First-principles data

hybrid DFT (HSE06) gives Cu(BF4)F [P4/n] a calculated direct gap E_g^dir of 4.98 eV.
r²SCAN+rVV10 predicts that Tb5CoSb2 [Pnma] has a minimum terbium–cobalt bond distance d_min of 2.69 angstrom and a minimum terbium–antimony bond distance d_min of 3.10 angstrom.
DFT (r2SCAN) predicts that EuC10 [Im-3] has a volume-specific absorption cross-section σ_abs/V of a small sphere in H₂O (400–700 nm) of 24 μm²/μm³ and a volume-specific absorption cross-section σ_abs/V of a small sphere in H₂O (700–1350 nm) of 3.9 μm²/μm³.
DFT (r2SCAN) gives SrMoO4 [P21/c] a ΔE(VB1–VB2) of 0.00 eV.
DFT (r2SCAN) predicts that Ta2Ir2AlSb [I-42d] has a calculated direct gap E_g^dir of 0.81 eV and a calculated band gap with SOC of 0.76 eV.
r²SCAN shifted to the HSE06 gap predicts that Li2(UO2)3(P2O7)2 [P-1] has a photon energy at which the direct absorption coefficient reaches 1 μm⁻¹ of 4.74 eV, a calculated blueshift of the absorption onset from the bandgap of 0.14 eV, a photon energy at which the direct absorption coefficient reaches 10 μm⁻¹ of 5.08 eV, an absorption coefficient at 589 nm from direct transitions of 0.00 per μm and a η_max of an ideal 0.5 μm thick solar cell (direct transitions only) of 0.0 %.
r²SCAN+rVV10 gives Sr2TlN [Cmcm] an electric field gradient (EFG) V_zz at thallium nuclei of 29.1 ×10²¹ V/m², a thallium electric field gradient (EFG) asymmetry parameter of 0.19, an electric field gradient (EFG) V_zz at nitrogen nuclei of 1.55 ×10²¹ V/m², a nitrogen electric field gradient (EFG) asymmetry parameter of 0.58, a magnitude of the N quadrupole coupling constant of 0.768 MHz and a highest ν_NQR(N) of 0.687 MHz.
DFT (r2SCAN) predicts that ZrAgZn2 [Cmcm] has an unscreened Drude plasma energy of 3.85 eV, a smallest principal value of unscreened ħω_p of 3.54 eV, a lowest plasmon energy of 13.50 eV, a LSPR quality factor −ε′/ε″ (λ = 633 nm) of 0.07, a solar absorptance of an opaque sample of 42 % and a T_vis of a 10 nm film of 24 %.
r²SCAN+rVV10 predicts that BaSrAu2Bi2 [P-3m1] has a barium 5p occupation number per atom of 6.0, a normalized first moment of the occupied Ba 5p projected density of states about E_F of -14.26 eV, a gold 5d occupation number per atom of 9.8, a normalized first moment of the occupied Au 5d projected density of states about E_F of -4.83 eV, a bismuth 6s occupation number per atom of 1.8 and a normalized first moment of the occupied Bi 6s projected density of states about E_F of -11.35 eV.
r²SCAN shifted to the HSE06 gap predicts that AuVSe2 [P63/mmc] has an ordinary refractive index at 589 nm of 2.67 and a refractive index along the c axis at 589 nm of 3.60.
DFT (r2SCAN) predicts that Zr3NiIr2Zn2Al [Amm2] has a CIELAB lightness L* of 80, a colour parameter a* of -2, a CIELAB yellow-blue coordinate b* of 2 and a C*_ab of 3.
hybrid DFT (HSE06) predicts that Mn2FeTaO6 [R3] has a calculated direct gap E_g^dir of 2.84 eV and a calculated band gap with SOC of 2.82 eV.
DFT (r2SCAN) predicts that NaCl-type DyS has a CIELAB lightness L* of 92, a colour parameter a* of -5, a CIELAB yellow-blue coordinate b* of 26 and a C*_ab of 26.
DFT (r2SCAN) gives Eu2Tl3In [P3m1] a minimum thallium–indium bond distance d_min of 3.00 angstrom, a shortest Tl–Tl bond length of 3.03 angstrom and a minimum europium–thallium bond distance d_min of 3.31 angstrom.
DFT (r2SCAN) predicts that YZr2Pt9 [P4/mmm] has an interband part of Im ε(ω) at a photon energy of 3 eV of 29 and an interband part of Im ε(ω) at a photon energy of 5 eV of 11.
DFT (r2SCAN) predicts that Ac5TlAl5 [P-6m2] has a CIELAB lightness L* of 82, a colour parameter a* of 0.00, a CIELAB yellow-blue coordinate b* of 0.00 and a C*_ab of 1.
r²SCAN+rVV10 predicts that C12H8Br2GeN2 [C2/c] has an average QTAIM charge of N of -1.38 e, an average QTAIM charge of H of 0.12 e, an average QTAIM charge of Ge of 1.11 e, an average QTAIM charge of C of 0.17 e and an average QTAIM charge of Br of -0.65 e.
DFT (r2SCAN) gives Mn3Ge [Pm-3n] a B_0 of 79 GPa. When Mn3Ge (hexagonal kagome, antiferromagnetic, P63/mmc) is measured, the bulk modulus is 65.9 GPa (single crystal, 300 K, resonant ultrasound spectroscopy).
r²SCAN+rVV10 gives PtTeCl [P42/mmc] a volume-specific absorption cross-section σ_abs/V of a small sphere in H₂O (400–700 nm) of 24 μm²/μm³ and a volume-specific absorption cross-section σ_abs/V of a small sphere in H₂O (700–1350 nm) of 1.0 μm²/μm³.
r²SCAN+rVV10 predicts that Bi4SnTe7 [P-3m1] has a stiffness matrix element C11 of 72.0 GPa, a stiffness matrix element C12 of 18.9 GPa, a stiffness matrix element C13 of 20.3 GPa, a stiffness matrix element C33 of 35.5 GPa, a stiffness matrix element C44 of 22.8 GPa and a stiffness matrix element C14 of 11.7 GPa.
DFT (r2SCAN) predicts that TiW3 [Fm-3m] has a titanium 3d occupation number per atom of 2.9, a normalized first moment of the occupied Ti 3d projected density of states about E_F of -1.61 eV, a tungsten 5d occupation number per atom of 5.0 and a normalized first moment of the occupied W 5d projected density of states about E_F of -2.33 eV.
r²SCAN + SOC gives YH2Cl [R-3m] a VB spin splitting of 0.00 meV, a coefficient α of the SOC-induced valence-band spin splitting of 0.00 eV Å, a conduction-band spin splitting Δ_c of 0.00 meV and a conduction-band spin-splitting constant α of 0.00 eV Å.
DFT (r2SCAN) predicts that Fe2Zn [I4/mmm] has a volume per atom of 12.4 Å³ per atom.
r²SCAN+rVV10 gives La2PTe [R3m] a minimum lanthanum–phosphorus bond distance d_min of 2.96 angstrom and a minimum lanthanum–tellurium bond distance d_min of 3.31 angstrom.
r²SCAN + SOC predicts that Cs2AuHI6 [I4/mmm] has a VB spin splitting of 0.00 meV, a coefficient α of the SOC-induced valence-band spin splitting of 0.00 eV Å, a conduction-band spin splitting Δ_c of 0.00 meV and a conduction-band spin-splitting constant α of 0.00 eV Å.
DFT (r2SCAN) gives Na3AgSn2O6 [C2/m] a silver 4d occupation number per atom of 9.9, an occupied Ag 4d band centre relative to the VBM of -1.85 eV, a tin 5s occupation number per atom of 0.7, an occupied Sn 5s band centre relative to the VBM of -6.95 eV, a tin 5p occupation number per atom of 0.9 and an occupied Sn 5p band centre relative to the VBM of -4.54 eV.
r²SCAN+rVV10 predicts that Pb5SnS6 [C2/m] has an E above hull of 19 meV per atom, a cohesive energy of 3.75 eV/atom, a volumetric mass density of 7.20 g/cm3 and an energy of formation including the spin-orbit interaction of -0.529 eV/atom.
DFT (r2SCAN) gives Fe13Co3 [P4/mmm] a product of resistivity and electron mean free path along the least favourable axis of 11.0 ×10⁻¹⁶ Ω m² and a transport spin polarization P_t of 67 %.
DFT (r2SCAN) gives Ni2RhZn3 [Cmmm] a density of electronic states at ε_F of 0.26 per eV per atom.
r²SCAN+U shifted to the HSE06 gap predicts that RbLi2CeBr6 [R-3] has an ordinary refractive index at 589 nm of 1.62 and a refractive index along the c axis at 589 nm of 1.60.
DFT (r2SCAN) predicts that YPdBC [P4/nmm] has a CIELAB lightness L* of 70, a colour parameter a* of -1, a CIELAB yellow-blue coordinate b* of -2 and a C*_ab of 3.
r²SCAN+rVV10 shifted to the HSE06 gap gives C5H3BrO2 [P21/c] a photon energy at which the direct absorption coefficient reaches 1 μm⁻¹ of 3.60 eV, a calculated blueshift of the absorption onset from the bandgap of 0.18 eV, a photon energy at which the direct absorption coefficient reaches 10 μm⁻¹ of 3.82 eV, an absorption coefficient at 589 nm from direct transitions of 0.00 per μm and a η_max of an ideal 0.5 μm thick solar cell (direct transitions only) of 0.8 %.